crystal	space group	system	method	remark	result	experiment
Pt2Ni5Ga2 (100)	C2/m	t_film = 10.5 Å	r2SCAN	-	electronic density of states near the Fermi level (within about 0.2 eV) 1.240 states/eV per atom	-
MnAl6Si2 (10-10)	P-62m	t_film = 17.7 Å	LDA	doubtful: it includes the strain energy of another functional's geometry	surface energy per unit area 1.1 J/m2	-
TiMo6	Fmmm	(100) surface, 7.8 Å film	LDA	-	electronic density of states near the Fermi level (within about 0.2 eV) 0.992 states/eV per atom	-
MnSn4Te2Se3	Cm	-	MACE-MPA-0 (machine-learned potential)	-	volume 29 Å³ per atom	-
SrCu2O2	I41/amd	Pt substituting for Cu, 1 in 12	GAM	-	total magnetic moment per cell 0.928 μB; largest local spin magnetic moment μ_spin 0.300 μB	-
ScFe2SnO6	R3	-	r2SCAN	-	a 5.246 Å; unit-cell parameter c 14.04 Å	-
Na2InBiI6	R3	Hf substituting for Bi, 1 in 4	LDA	-	calculated largest energy gap near the Fermi level 1.588 eV; calculated E_gap (HOMO-LUMO) 0.000 eV	-
Cd2HgSeTe2 (010)	Cmc21	t_film = 11.7 Å	r2SCAN	-	surface energy per unit area 0.2 J/m2	-
Ni3AgSn2Bi (010)	Cm	t_film = 8.3 Å	HSE06	doubtful: it includes the strain energy of another functional's geometry	surface energy per unit area 0.9 J/m2	-
rhodium(III) bromide	C2/m	two-dimensional crystal, 2-layer slab	r2SCAN+D3(BJ)	doubtful	hole effective mass mh* harmonically averaged over directions 1.658 m₀	-
Nb5WMn4 (101)	P4/mmm	t_film = 9.0 Å	HSE06	-	electron work function 4.1 eV	-
lithium peroxide (001)	Pnma	t_film = 6.2 Å	HSE06	-	calculated energy band gap 3.9 eV	bulk LiO (P63/mmc): optical gap 3.0 eV (powder, 295 K, UV/Vis diffuse reflectance)